DFT results

Measurements on WSi2 (I4/mmm) find a work function of 4.7 eV (300 K). With PBE, we obtain for the (0001) surface of hexagonal WSi2 in P6222 (11.1 Å film) a WF of 4.3 eV.

With LDA, we obtain for MoCr2Ge6(001) in #21 (20.0 Å thick layer) (remark: doubtful) an E_surf of 1.5 J/m^2.

In the lab, GdB3O6 (C2/c) shows b = 8.023 Å (single crystal, single-crystal X-ray diffraction, on the paper's own axes). Calculations on alpha-GdB3O6 with PBEsol yield a unit-cell parameter a of 9.643 Å, a cell parameter along the b axis of 8.010 Å and a cell parameter along the c axis of 6.210 Å.

With WC, we obtain for magnesium substituting for cadmium in Ti2CdPb in #47 (on 1 of 8 sublattice sites) a DOS near EF (about ±0.4 eV) of 0.942 states/eV per atom.

Calculations on CdZn2S2Se(11-20) in #156 (7.9 Å thick layer) with PBEsol yield a valence band maximum below the vacuum level of 5.9 eV.

Calculations on palladium substituting for copper in θ-Al2Cu (on 1 of 8 sublattice sites) with AM05 yield a DOS near EF (about ±0.4 eV) of 0.355 states/eV per atom.

With PBEsol, we obtain for phosphorus substituting for nitrogen in ordered Ta0.5Nb0.5N in #187 (on 1 of 18 sublattice sites) a unit-cell parameter a of 2.981 Å, a cell parameter along the c axis of 5.583 Å, a mean dopant-site bond length (CN = 6) of 2.333 Å and an atomic volume change ΔΩ/Ω0 of 2.863 %.

Calculations on CuGaI4 in #82 with PBEsol+D3(BJ) yield a calculated largest energy gap near the Fermi level of 1.749 eV and a calculated HOMO-LUMO energy gap ΔEHL of 1.749 eV.

With PBEsol, we obtain for KAlF4(100) in #119 (7.3 Å thick layer) a calculated energy gap of 6.6 eV.

With PBEsol, we obtain for Cs2AgInBrCl5 in #107 (remark: doubtful) a hole effective mass (harmonic mean over directions) of 0.548 m_0.

With PBEsol, we obtain for TiGeO4(001) in #113 (11.8 Å thick layer) an average distance from each atom to its closest neighbor of 1.851 Å, a vertical distance between the film's topmost and bottommost nuclei of 10.33 Å and a minimum interatomic distance of 1.817 Å.

Calculations on Al3BP4(010) in #8 (7.4 Å thick layer) with PBE0@PBE yield a valence band maximum below the vacuum level of 6.4 eV.

Calculations on ordered Hf0.5Zr0.5O2(010) in #7 (5.0 Å thick layer) with PBEsol yield an E_surf of 1.7 J/m^2.

With revTPSS, we obtain for Y2Sc2AlInN6 in P2/m (remark: doubtful: it includes the strain energy of another functional's geometry) a formation energy of -1.3 eV per atom.

Calculations on ordered Zn0.5Hg0.5Te in #115 with Stillinger-Weber (force field) yield a VRH shear modulus G of 16.64 GPa, a VRH Young's modulus of 44.67 GPa, a mixing energy relative to HgTe and ZnTe in the F-43m structure of 8.040 meV per atom, a Poisson's ratio from the Hill-averaged bulk and shear moduli of 0.342, a speed of sound (longitudinal, polycrystalline) of 3.147 km/s and a transverse acoustic velocity vT in polycrystalline form of 1.542 km/s.

With rev-vdW-DF2, we obtain for arsenic substituting for selenium (next to 3 Mo) in SnMoSe4 in #187 (on 1 of 16 sublattice sites) a substitution energy of 1.0 eV.

Experimentally, bulk Si (Fd-3m) has a band gap of 1.17 eV (0 K). Calculations on diamond cubic Si(110) in #227 (11.5 Å layer with hydrogen surface passivation) with PBEsol yield a calculated energy gap of 0.8 eV.

With LDA, we obtain for HfNbTa6Si8 in #38 a DOS near EF (about ±0.4 eV) of 0.440 states/eV per atom.

With rev-vdW-DF2, we obtain for In2O3(110) in #12 (9.5 Å thick layer) (remark: doubtful: it includes the strain energy of another functional's geometry) an E_surf of 1.4 J/m^2.

With B3LYP, we obtain for ZrHfGeSiO8 in Pmmm a calculated energy gap of 3.3 eV.

With LDA, we obtain for IrAgTe4(010) in #14 (9.9 Å thick layer) (remark: doubtful: it includes the strain energy of another functional's geometry) an E_surf of 0.7 J/m^2.

With PBE, we obtain for the (101) surface of φ-AgIn2 in I4/mcm (8.9 Å film) (remark: doubtful) a DOS near EF (about ±0.2 eV) of 0.390 states/eV per atom.

As measured, InGaO3 (β-Ga2O3 type, C2/m) has a band gap of 3.3 eV (approximate). With r2SCAN+rVV10, we obtain for InGaO3 in #155 a calculated largest energy gap near the Fermi level of 1.965 eV and a calculated HOMO-LUMO energy gap ΔEHL of 1.965 eV.

Calculations on Ti4NbN5 in #166 with PBE yield a unit-cell parameter a of 3.019 Å and a cell parameter along the c axis of 37.37 Å.

With PBE, we obtain for ScHfSi(10-10) in #194 (8.1 Å thick layer) a calculated energy gap of 0.0 eV.

With SevenNet-0 (machine-learned potential), we obtain for CoRhAl2(110) in #123 (10.4 Å thick layer) an E_surf of 2.0 J/m^2.

With r2SCAN+rVV10, we obtain for Cu3Au-type MnPt3(111) (4.5 Å thick layer) a WF of 5.2 eV.

Calculations on CsLi2AuS2 in #12 with PET-OMat-S (machine-learned potential) yield a bulk modulus B of 10 GPa.

Calculations on CaCdZn(010) in #46 (12.0 Å thick layer) with PBE yield an E_surf of 0.8 J/m^2.

Calculations on ordered Mg0.5Zn0.5O in #123 with SevenNet-l3i5 (machine-learned potential) yield an ω_max(Γ) of the simulation cell of 463.1 cm-1 and a mixing energy relative to MgO and ZnO in the Fm-3m structure of -4.323 meV per atom.

With revPBE, we obtain for LaSn2(100) in #65 (4.5 Å thick layer) (remark: doubtful: it includes the strain energy of another functional's geometry) an E_surf of 0.7 J/m^2.

Calculations on Ni4SiGeO8 in F-43m with MACE-MPA-0 (machine-learned potential) yield a VRH shear modulus G of 94.94 GPa, a VRH Young's modulus of 249.1 GPa, an ω_max(Γ) of the simulation cell of 781.9 cm-1 and a mixing energy relative to Ni2SiO4 and Ni2GeO4 in the Fd-3m structure of 6.630 meV per atom.